{"compound": "Hf2ZrTiS8", "space_group": "P2/m", "system": "-2% biaxial strain in the (001) plane", "method": "GGA-PBE", "calculated band gap [eV]": 0.28}
{"compound": "monoclinic silver diphosphide", "space_group": "P2₁/c, #14", "system": "+4.5% shear, axes [001] and [010]", "method": "SevenNet-0 (machine-learned potential)", "remark": "without LO-TO splitting", "ω_max(Γ) [1/cm]": 348}
{"compound": "ferroelectric lithium niobate", "space_group": "R3c, #161", "system": "+2.4% equibiaxial strain in (112̄0), other strain components zero", "experiment": "unstrained LiNbO3 (R3c): smallest direct gap = 4.3 eV (single crystal, 298 K, direct transition)", "method": "r²SCAN", "calculated direct band gap [eV]": 3.847}
{"compound": "TaAlF5", "space_group": "Immm", "system": "+4.5% biaxial strain in the (001) plane, other dimensions held", "method": "PBE+D3(BJ)", "N(E) within ~0.2 eV of E_F [states/eV per atom]": 1.004, "strain energy per atom [meV per atom]": 20.81, "average of the two in-plane principal stresses (tension taken as positive) [GPa]": 4.769}
{"compound": "LuAu2", "space_group": "I4/mmm", "method": "GGA-PBEsol", "N(E) within ~0.2 eV of E_F [states/eV per atom]": 0.317, "Fermi velocity averaged over the Fermi surface [10⁵ m/s]": 7.288, "Drude plasma energy ħω_p averaged over directions [eV]": 5.168, "ab-plane unscreened plasma frequency [eV]": 5.195, "free-carrier plasma energy in the c direction [eV]": 5.114, "directionally averaged resistivity–mean free path product [10⁻¹⁶ Ω m²]": 15.28}
{"compound": "orthorhombic CsGeI₂Br", "space_group": "Pmmm, #47", "system": "+0.8% (001) biaxial strain", "method": "SevenNet-0 (machine-learned potential)", "mean atomic volume [Å³/atom]": 41.0}
{"compound": "orthorhombic Ga₂Al₂AsP₃", "space_group": "Fmm2, #42", "system": "-1% uniaxial strain parallel to [010]", "method": "GFN1-xTB (tight binding)", "mean atomic volume [Å³/atom]": 21.9}
{"compound": "LiBeAs", "space_group": "P4/nmm", "method": "GLLB-SC", "calculated direct band gap [eV]": 2.221}
{"compound": "hexagonal HfZrVRe₃", "space_group": "P6₃mc, #186", "system": "+3% (0001) biaxial strain", "method": "GGA-PBEsol", "N(E) within ~0.4 eV of E_F [states/eV per atom]": 0.786, "strain energy per atom [meV per atom]": 37.72, "average of the two in-plane principal stresses (tension taken as positive) [GPa]": 11.67}
{"compound": "trigonal selenium", "space_group": "P3₂21, #154", "experiment": "smallest direct gap = 1.95 eV (at an unstated temperature)", "method": "r2SCAN+D4", "remark": "doubtful: it relaxed to a cell whose proportions differ from the given one's by over 8%", "calculated direct band gap [eV]": 1.345}
{"compound": "rhombohedral B₄AlNSb₄", "space_group": "R3m, #160", "method": "SevenNet-0 (machine-learned potential)", "lowest optical-branch frequency at the BZ center (negative for an imaginary mode) [1/cm]": 45.80}
{"compound": "NbTi3O8", "space_group": "C222", "system": "-0.5% biaxial strain in the (001) plane", "method": "GGA-PBE", "remark": "doubtful", "N(E) within ~0.4 eV of E_F [states/eV per atom]": 0.346, "spin polarization P close to the Fermi level [%]": 20.69}
{"compound": "trigonal AuCu₉In₂", "space_group": "P3m1, #156", "method": "AM05", "remark": "doubtful: it includes the strain energy of another functional's geometry", "E_form [eV/atom]": 0.25}
{"compound": "rhombohedral TlGaSeTe", "space_group": "R3m, #160", "method": "LDA", "elastic tensor component C44 [GPa]": 13.04, "ν_H": 0.266}
{"compound": "hexagonal ordered In₀.₅Ga₀.₅S", "space_group": "P6₃mc, #186", "system": "in the unit cell of InGaSe₂", "method": "PBE+D3(BJ)", "remark": "without LO-TO splitting", "ω_max(Γ) [1/cm]": 290}
{"compound": "monoclinic Y₅InN₆", "space_group": "C2/m, #12", "method": "GGA-PBEsol", "mean atomic volume [Å³/atom]": 14.1}
{"compound": "cubic silver telluride", "space_group": "F4̄3m, #216", "experiment": "Ag2Te (P21/c): volume = 22.56 Å³/atom (297 K, diffraction)", "method": "PET-MAD-S 1.6 (machine-learned potential)", "mean atomic volume [Å³/atom]": 24.0}
{"compound": "bismuth selenide", "system": "2D form", "method": "WC", "valence band maximum below the vacuum level [eV]": 5.62}
{"compound": "trigonal MoRhIr₂", "space_group": "P3m1, #156", "system": "in the unit cell of MoRhCo₂", "method": "vdW-DF-cx", "N(E) within ~0.2 eV of E_F [states/eV per atom]": 0.733, "Fermi velocity averaged over the Fermi surface [10⁵ m/s]": 5.364}
{"compound": "Na2ClF", "space_group": "P4/mmm", "method": "GGA-PBE", "E_form [eV/atom]": -2.16}
{"compound": "monoclinic SnTiMoSe₆", "space_group": "Cm, #8", "system": "in the unit cell of SnTiMoS₆", "method": "LAK", "remark": "doubtful", "N(E) within ~0.2 eV of E_F [states/eV per atom]": 0.398}
{"compound": "rhombohedral GeSiCSn", "space_group": "R3m, #160", "method": "rev-vdW-DF2", "N(E) within ~0.2 eV of E_F [states/eV per atom]": 0.380, "Fermi velocity averaged over the Fermi surface [10⁵ m/s]": 7.986}
{"compound": "rhombohedral HfNbCN", "space_group": "R3m, #160", "system": "-3% uniaxial strain parallel to [11̄00]", "method": "GGA-PBE", "mean atomic volume [Å³/atom]": 11.4}
{"compound": "Ga2SeS", "space_group": "P-6m2", "method": "PBE+D3(BJ)", "bulk elastic modulus [GPa]": 34}
{"compound": "tetragonal Ba₂FeSnO₆", "space_group": "P4/mmm, #123", "system": "-2.25% uniaxial strain parallel to [001]", "method": "GGA-PBEsol", "total magnetic moment per atom [μB per atom]": 0.35}
{"compound": "K2Au2I3Cl3", "space_group": "Fmm2", "method": "GGA-PBE", "mean atomic volume [Å³/atom]": 38.2}
{"compound": "tetragonal Ge₂ZrHfO₆", "space_group": "P4/mmm, #123", "method": "GGA-PBE", "remark": "doubtful", "electron effective mass m* [m_0]": 0.29}
{"compound": "BaSrTi2O6", "space_group": "Imm2", "system": "+3.6% biaxial strain in the (010) plane", "experiment": "BaSrTi2O6 (alloy, Pm-3m): smallest direct gap = 3.96 eV (film, optical transmittance)", "method": "GGA-PBEsol", "calculated direct band gap [eV]": 2.521}
{"compound": "wurtzite copper(I) chloride", "system": "+1% uniaxial strain parallel to [11̄00]", "method": "GGA-PBE", "lowest optical-branch frequency at the BZ center (negative for an imaginary mode) [1/cm]": 34.57}
{"compound": "rhombohedral MoSn₃S₈", "space_group": "R3̄m, #166", "method": "GGA-PBEsol", "remark": "not the ground state", "N(E) within ~0.4 eV of E_F [states/eV per atom]": 0.426, "spin polarization P close to the Fermi level [%]": 23.83, "highest spin moment of any atom [Bohr magnetons]": 0.964}
{"compound": "In4Ga3AlN8", "space_group": "P-4", "method": "HSE06@PBE", "calculated band gap [eV]": 1.62}
{"compound": "rhombohedral GaFe₃O₆", "space_group": "R3, #146", "method": "PET-OMat-S (machine-learned potential)", "mean atomic volume [Å³/atom]": 10.5}